Calculated properties

Task: estimate the SevenNet-l3i5+D3(BJ) (machine-learned potential) result for Y₂In₂AlGa₃O₁₂ (R3).
Answer: C44 65.67 GPa, highest zone-center phonon frequency of the computed cell 660.4 cm^-1, alloy formation enthalpy from the R3 parent compounds YInGa₂O₆ and YInAl₂O₆ 1.563 meV atom⁻¹, Poisson's ratio νH in the Hill approximation 0.324, vL (polycrystal) 6.623 km/s and polycrystalline transverse sound velocity 3.378 km/s

Task: estimate the DFT (PBE) result for a thin (11-20)-oriented layer of LaGa₂ (about 8 Å thick, with silicon in place of the outermost gallium) (remark: doubtful).
Answer: DOS within ~0.2 eV of EF 0.491 states/eV per atom

Task: estimate the DFT-LDA result for the (100) surface of Sc4AlN5 (C2/m) (18.2 Å film) (remark: doubtful: it includes the strain energy of another functional's geometry).
Answer: surface energy 3.68 J/m²

Q: What does r2SCAN meta-GGA give for ordered NiSn₀.₂₅Si₀.₇₅ (Pmm2)?
A: The lattice parameter c is 4.852 Å, the calculated density is 7.157 g/cc, the average nearest-neighbor distance is 2.360 Å and the mean Sn–neighbor distance (10 nearest neighbors) is 2.678 Å.

Q: What does DFT (PBEsol) give for a sheet of B6C3Se2S?
A: The hole eff. mass (directional harmonic avg.) is 0.331 m_0 and the highest zone-center phonon frequency of the computed cell is 1006 cm^-1.

Task: estimate the HSE06@PBE result for Cs₂SnBr₂I₄ (Imm2).
Answer: computed Eg^dir 0.999 eV
In experiments on Cs2SnBr2I4 (alloy, Fm-3m), the optical gap is 1.4 eV (film, UV-vis-NIR absorption edge).

Task: estimate the SevenNet-l3i5+D3(BJ) (machine-learned potential) result for GaAl₄AsP₄ (I-4).
Answer: GH 39.39 GPa, VRH-averaged elastic modulus E 103.2 GPa, C11 134.0 GPa, C12 63.09 GPa, C13 74.30 GPa and C33 122.4 GPa

Q: What does revPBE+D3(BJ) give for rock-salt NaF (Fm-3m)?
A: The formation energy is -2.80 eV/atom.
When it is measured, the formation enthalpy is -574 kJ/mol (298 K).

Task: estimate the HSE06@PBE result for GeSi₂ (001) (C2/m) (film thickness: 3.8 Å, termination: H).
Answer: computed Eg^dir 2.759 eV

Q: What does r2SCAN meta-GGA give for HfZrS4 (Pc)?
A: The hole eff. mass (directional harmonic avg.) is 0.416 m_0 and the highest zone-center phonon frequency of the computed cell is 380.9 cm^-1.

Task: estimate the PET-OMat-S+D3(BJ) (machine-learned potential) result for a neutral selenium interstitial in ordered SnS₁.₅Se₀.₅ (P-1) (24-atom supercell, elemental reference states).
Answer: E_form 1.64 eV

Task: estimate the HSE06 hybrid DFT result for an isolated sheet of ordered GaTe₀.₅Se₀.₅ (R3m) (number of layers: 1) (remark: doubtful).
Answer: conduction band minimum below the vacuum level 3.45 eV

Task: estimate the DFT (PBE) result for LuCu₄Al₈ (Immm).
Answer: DOS within ~0.4 eV of EF 0.281 states/eV per atom

Q: What does r2SCAN meta-GGA give for the neutral lithium interstitial in ordered Ge₀.₂₅Si₀.₇₅O₂ (Cmmm) (simulation box of 24 atoms)?
A: The computed maximum bandgap in the neighbourhood of the Fermi energy is 4.116 eV and the computed occupied-unoccupied gap is 0.000 eV.

Q: What does SevenNet-l3i5 (machine-learned potential) give for a substitutional iodine impurity at the sulfur site in ordered WS₀.₅Te₁.₅ (P3m1) (sublattice concentration 1/4) (remark: doubtful: it includes the strain energy of another functional's geometry)?
A: The ΔE_sub is 0.94 eV.

Q: What does r2SCAN meta-GGA give for the (100) surface of In5PAs4 (I-4m2) (8.6 Å film)?
A: The surface energy is 0.59 J/m².

Q: What does DFT (PBEsol) give for a substitutional strontium impurity at the lutetium site in YLuO₃ (P-3m1) (sublattice concentration 1/6) (remark: doubtful)?
A: The total magnetization of the cell is 0.184 μB and the largest atomic spin magnetic moment is 0.020 μB.

Q: What does DFT (PBE) give for PtSnSe (001) (P2₁3) (6.4 Å slab)?
A: The surface energy is 0.32 J/m².

Task: estimate the DFT (PBE) result for a neutral rubidium vacancy defect in CsRbTeBr₆ (F-43m) (simulation box of 36 atoms).
Answer: average outward displacement of the defect's nearest neighbors 0.105 Å and max. displacement of host atoms 0.118 Å

Task: estimate the PBE+D3(BJ) result for a substitutional phosphorus impurity at the selenium site (site 1 of 3) in Hf₄S₂Se₃Te₃ (P3m1) (sublattice concentration 1/9).
Answer: length of lattice vector a 3.731 Å, lattice parameter c 24.85 Å, average bond length at the dopant site (3 nearest neighbors) 2.509 Å and change in cell volume per atom -0.841 %

Task: estimate the PBE+D3(BJ) result for Nb₃WSe₄S₄ (P1).
Answer: formation energy -0.95 eV/atom

Q: What does r²SCAN+D3(BJ) give for WMoS2Te2 (Cm)?
A: The electron effective mass is 0.56 m_0.

Task: estimate the DFT (PBE) result for a substitutional tantalum impurity at the rhenium site in ReO₃ (P6₃22) (+1.5% biaxial strain in the (0001) plane, 1/6 doping).
Answer: DOS within ~0.4 eV of EF 0.251 states/eV per atom

Q: What does DFT (PBEsol) give for Pb₂SnSe₂Te (100) (Imm2) (8.7 Å slab)?
A: The E_vac − E_VBM is 4.47 eV.